DFT results

Within DFT-PBEsol, Fe2PBr in R-3m (at 3 GPa) is found to have a mean atomic volume of 14.1 A^3/atom.

Within DFT-r2SCAN, GaAlBi2 in P3m1, #156 (remark: doubtful) is found to have a DOS near E_F (about ±0.2 eV) of 0.016 states/eV per atom.

Al3P2As in P3m1, #156 was studied in revPBE+D3(BJ) (remark: without LO-TO splitting), where its highest optical phonon frequency at Γ equals 462 cm⁻¹.

Within DFT (LDA), a sheet of ReSSe (remark: without LO-TO splitting) is found to have a highest optical phonon frequency at Γ of 388 cm⁻¹.

TaW in Cmmm (+1.2% biaxial strain in the (001) plane) was studied in EAM (force field), where its strain energy per atom equals 6.066 meV/atom and its average in-plane stress (tensile positive) equals 4.720 GPa.

Sc2YN3 in P-3m1, #164 (on the lattice of Sc2InN3) was studied in DFT-PBEsol, where its mean nearest-neighbor separation equals 2.248 angstrom and its average distance from the Y site to its 6 nearest neighbors equals 2.330 angstrom.

Sc5YN6 in C2/m was studied in RPBE, where its DOS near E_F (about ±0.4 eV) equals 0.036 states/eV per atom.

rock-salt niobium nitride was studied in DFT-r2SCAN, where its mean atomic volume equals 10.7 A^3/atom. Experimentally, it has a volume of 10.52 Å³/atom (diffraction).

Within DFT-PBE, rock-salt lanthanum monosulfide is found to have an elastic tensor component C44 of 19.56 GPa, a ν_VRH of 0.305, a v_L (polycrystal) of 4.881 km s⁻¹, a transverse elastic wave velocity in the polycrystal of 2.584 km s⁻¹ and a Debye temperature (elastic) of 291.8 K. Measurements on LaS (Fm-3m) find a Debye temperature of 276 K (calorimetric, low-temperature specific heat).

Within DFT-PBE, LiRuSn4 in I4/mcm, #140 is found to have a crystallographic density D_x of 7.605 g/cc, a mean nearest-neighbor separation of 2.824 angstrom, a unit-cell parameter a of 6.714 angstrom, a cell parameter along the c axis of 11.29 angstrom and an average distance from the Li site to its 10 nearest neighbors of 2.936 angstrom. Measurements on it find a = 6.626, c = 11.17 Å (diffraction).

Within PET-OMAD-S (machine-learned potential), CdHgZn2S4 in P3m1, #156 (remark: without LO-TO splitting) is found to have a highest optical phonon frequency at Γ of 334 cm⁻¹.

Ir2FeSn in Fm-3m, #225 was studied in DFT-PBEsol, where its computed bandgap equals 0.00 eV.

BaAl2ZrO6 in R32 was studied in vdW-DF-C09, where its conduction-band effective mass equals 1.44 mₑ.

Within DFT-PBEsol, Mo in P6/mmm is found to have a lowest ω_opt(Γ) (< 0 if imaginary) of -206.1 cm⁻¹.

Within DFT-PBEsol, HfZrS4 in P-4m2, #115 is found to have a mean atomic volume of 19.9 A^3/atom.

Within SevenNet-0 (machine-learned potential), AgLiTa2O6 in Cmmm, #65 is found to have a mean atomic volume of 12.1 A^3/atom.

CsCrP2Te7 in C2 (+2% uniaxial strain along [100]) was studied in PW91, where its net spin moment equals 0.27 μ_B/atom.

Cd3Zn3STe5 in Cm, #8 (-1.5% biaxial strain in the (001) plane, other dimensions held) was studied in DFT-PBEsol, where its conduction-band effective mass equals 0.09 mₑ.

Cu3Co in Pmm2, #25 was studied in DFT-PBE, where its net spin moment equals 0.37 μ_B/atom.

Within DFT-PBEsol, In5AlN6 in Cm, #8 (at 2.5 GPa) is found to have a unit-cell parameter a of 12.68 angstrom, a lattice constant b of 3.436 angstrom, a cell parameter along the c axis of 8.170 angstrom, a crystallographic density D_x of 6.617 g/cc, a mean nearest-neighbor separation of 2.052 angstrom and a minimum first-shell coordination distance d_min of N of 1.889 angstrom.

Within PBE+U, Sr3Fe2WO9 in P63/mmc, #194 is found to have a maximum site-projected spin moment of 4.260 μB.

Within MACE-MPA-0 (machine-learned potential), Pb2PTaO6 in Amm2, #38 is found to have a lowest ω_opt(Γ) (< 0 if imaginary) of -105.8 cm⁻¹.

Within DFT-PBEsol, carbon dioxide (CO2) in Fd-3m, #227 (remark: without LO-TO splitting) is found to have a highest optical phonon frequency at Γ of 1377 cm⁻¹. When CO2 (alpha-CO2 (cubic), Pa-3) is measured, the highest zone-centre phonon is 2344 cm⁻¹ (film, 65 K, infrared transmission spectroscopy).

Within DFT-HSE06, a nanosheet of Hf4S3Te3Se2 (+2% biaxial strain in its plane) is found to have a computed bandgap of 0.55 eV.